CdSe2Te2Zn3 (Cm, #8), (010) surface plane, 6.3-Å-thick slab | HSE06 | calculated smallest direct gap: 2.792 eV
AsB4P2Sb (Cm, #8), (010) surface plane, 5.0-Å-thick slab | HSE03 | calculated smallest direct gap: 0.472 eV
calcium titanium tin oxide Ca2Ti2SnO8 (C2/m, #12), (110) surface plane, 10.5-Å-thick slab | HSE06 | calculated smallest direct gap: 4.780 eV
GeS (germanium monosulfide) (P3m1, #156) | LDA (VWN) | calculated smallest direct gap: 1.263 eV; vs experimental value: GeS (Pnma): smallest direct gap 1.59 eV (single crystal, 295 K, photoreflectance)
potassium silver vanadium oxide KAg2VO4 (I-42m, #121), (100) surface plane, 5.8-Å-thick slab | HISS | calculated smallest direct gap: 3.192 eV
cesium telluride Cs2Te3 (Cmc2_1, #36) | r²SCAN | calculated smallest direct gap: 0.901 eV
cesium lead fluoride Cs2PbF6 (P-3m1, #164), (11-20) surface plane, 9.6-Å-thick slab | HSEsol | calculated smallest direct gap: 5.559 eV
barium tin oxide BaSn2O3 (Imma, #74), (001) surface plane, 15.4-Å-thick slab | HSE06 | calculated smallest direct gap: 1.729 eV
Ge4SiSn (Cm, #8), (010) surface plane, 6.1 Å slab, dangling bonds saturated with H | PBEsol | calculated smallest direct gap: 1.353 eV
cesium rubidium gallium fluoride Cs2RbGaF6 (Fm-3m, #225), (110) surface plane, 6.5-Å-thick slab | HISS | calculated smallest direct gap: 7.771 eV
Bi2F2OSr2Ti2 (I4/mmm, #139), (100) surface plane, 4.1-Å-thick slab | HISS+SOC | calculated smallest direct gap: 0.660 eV
monoclinic lutetium oxide, (100) surface plane, 4.5-Å-thick slab | HISS | calculated smallest direct gap: 4.775 eV; vs experimental value: bulk Lu2O3 (Ia-3): band gap 5.5 eV
Ga5N2PAs2 (R3m), (11-20) surface, 5.5 Å film | HSEsol (remark: doubtful: the cell's symmetry or starting geometry may have kept it from a lower structure) | calculated smallest direct gap: 1.213 eV
barium calcium silicide BaCaSi (Pnma, #62), (010) surface plane, 7.5-Å-thick slab | rMS-RPBEl | calculated smallest direct gap: 0.303 eV
SrMg2As2 (P-3m1), (10-11) surface, 13.5 Å film | HISS | calculated smallest direct gap: 2.498 eV
indium cadmium bromide InCdBr3 (Pnma, #62), (001) surface plane, 15.1-Å-thick slab | r²SCAN | calculated smallest direct gap: 2.796 eV
Ag2O6TeZn2 (C2/m, #12), (010) surface plane, 13.8-Å-thick slab | r2SCAN+D3(BJ) | calculated smallest direct gap: 1.319 eV
ordered Rb0.8K0.2I (I4/mmm, #139), (100) surface plane, 10.2-Å-thick slab | PBEsol | calculated smallest direct gap: 3.484 eV
barium magnesium fluoride Ba2MgF6 (P-3m1, #164), (10-10) surface plane, 5.0-Å-thick slab | GW (G₀W₀@PBEsol) (remark: doubtful) | calculated smallest direct gap: 8.132 eV
cesium thallium chloride Cs2Tl3Cl5 (C2/m, #12), (010) surface plane, 6.8-Å-thick slab | PBEsol | calculated smallest direct gap: 2.864 eV
Ca2Hf3O8 (C2/m), (110) surface, 5.5 Å film | HSE06 | calculated smallest direct gap: 5.058 eV
ClI2Sc (C2/m, #12), 2D sheet, layer number N = 1 | HSE06+D3 | calculated smallest direct gap: 3.478 eV
strontium gold phosphide SrAuP (I4_1md, #109), (100) surface plane, 4.3-Å-thick slab | HISS+SOC | calculated smallest direct gap: 0.733 eV
IK2O6Y (Fm-3m, #225) | HSE12 | calculated smallest direct gap: 5.005 eV
GeC (germanium carbide) (P2/m, #10) | HSE06+D3(BJ) | calculated smallest direct gap: 1.126 eV
radium strontium fluoride RaSr2F6 (I4/mmm, #139) | r2SCAN+rVV10 | calculated smallest direct gap: 6.748 eV
AsO4Pd (I4_1md, #109), (110) surface plane, 9.2-Å-thick slab | HSE06 (remark: doubtful) | calculated smallest direct gap: 0.322 eV
scandium indium nitride ScIn2N3 (P3m1, #156), (11-20) surface plane, 3.5-Å-thick slab | HSE06 | calculated smallest direct gap: 2.250 eV
ordered In0.75Ga0.25As (P3m1, #156), (11-20) surface plane, 6.3-Å-thick slab | PBEsol | calculated smallest direct gap: 0.928 eV; vs experimental value: bulk In0.75Ga0.25As (alloy, F-43m): band gap 0.57 eV (13 K, photoluminescence)
BrClO2Tl2 (Pmm2, #25), 2D sheet, 3L | HSE06+D3 | calculated smallest direct gap: 1.501 eV
BeO (beryllium oxide) (F-43m, #216), (110) surface plane, 5.4-Å-thick slab | HSE06 | calculated smallest direct gap: 7.226 eV; vs experimental value: bulk BeO (wurtzite, P63mc): band gap 10.6 eV
Mg2S2SeZn (Cmc2_1, #36), (100) surface plane, 17.9-Å-thick slab | r2SCAN+D4 | calculated smallest direct gap: 3.440 eV